Calculated properties

Cd3HgTe4 (space group R3m), +0.75% uniaxial strain along [1-100] / Stillinger-Weber (force field) (remark: without LO-TO splitting) / ω_max(Γ): 202 cm-1
Zr2CuH2 (space group I4/mmm) / GGA-PBEsol / ρ0λ along c: 12.47 10⁻¹⁶ Ω m²
defect chalcopyrite ZnIn2Se4 / DFT-LDA / theoretical smallest valence-to-conduction band gap at the same k-point: 0.855 eV; vs observed: smallest direct gap = 1.82 eV (thiogallate, 300 K, optical)
TaNb2Mo2Rh (space group I4mm) / r²SCAN / ΔEf: -0.26 eV per atom
PbSiO3 (space group Pm-3m) / GGA-PBEsol / theoretical electronic band gap: 1.57 eV
Hf4RuAl (space group I422) / GGA-PBEsol / second-order elastic constant C33: 181.5 GPa / second-order elastic constant C44: 39.13 GPa / Poisson's ratio (Hill): 0.373 / longitudinal acoustic velocity (polycrystalline average): 3.892 km s⁻¹ / aggregate shear-wave velocity VS: 1.749 km s⁻¹ / Debye characteristic temperature from elastic data: 219.7 K
CsBiIn2Br6 (space group R3) / WC / second-order elastic constant C44: 3.74 GPa
TiTaNbAl (space group F-43m), on the lattice of TiTaMoAl / DFT-LDA / D(E) averaged from about 0.2 eV below to about 0.2 eV above EF: 0.877 states/eV per atom / average Fermi velocity: 3.029 10⁵ m/s
rock-salt ZrN, +1.5% biaxial strain in the (111) plane / GGA-PBEsol / volume: 12.0 Å³/atom; vs observed: unstrained ZrN (Fm-3m): volume = 11.99 Å³/atom (diffraction)
InAl2N3 (space group P3m1), +2% uniaxial strain along [0001], other dimensions held / PET-OMat-S (machine-learned potential) / strain energy per atom: 5.474 meV atom⁻¹ / σ (uniaxial, tension positive): 7.069 GPa
Sb3GaS4Te2 (space group Cm) / PET-OMAD-S+D3(BJ) (machine-learned potential) (remark: doubtful: this method may have relaxed the cell to another structure than the given one) / G_VRH: 21.37 GPa / E_Hill: 56.40 GPa / frequency of the highest optical mode at Γ in the computed cell: 270.4 cm-1
Zn2SSe (space group R3m), -1% biaxial strain in the (0001) plane / GGA-PBEsol / volume: 20.4 Å³/atom